Simulation summary

TiSnS2Se2 in C2/m, +2% uniaxial strain along [010] by PBE+D3(BJ) -> atomic volume 22 Å3/atom
WV₂P₃ in No. 190 by DFT-PBEsol -> atomic volume 13 Å3/atom
ordered In₀.₅GaAl₀.₅O₃ in No. 146, +1.2% biaxial strain in the (0001) plane by DFT-PBEsol -> atomic volume 10 Å3/atom
antifluorite PbMg₂ by CHGNet 0.3.0 (machine-learned potential) -> atomic volume 28 Å3/atom; vs experiment: volume = 26.38 Å³/atom (293 K, diffraction)
AlB₅N₆ in No. 146, at 2 GPa by GFN1-xTB (tight binding) -> atomic volume 7 Å3/atom
wurtzite MgS in P63mc by DFT-r2SCAN -> atomic volume 23 Å3/atom; vs experiment: MgS (Fm-3m): volume = 17.61 Å³/atom (diffraction)
NbTiN₂ in No. 12 by PET-OMAD-S (machine-learned potential) -> atomic volume 10 Å3/atom
TaW2Nb2 in I4/mmm by MACE-MPA-0 (machine-learned potential) -> atomic volume 17 Å3/atom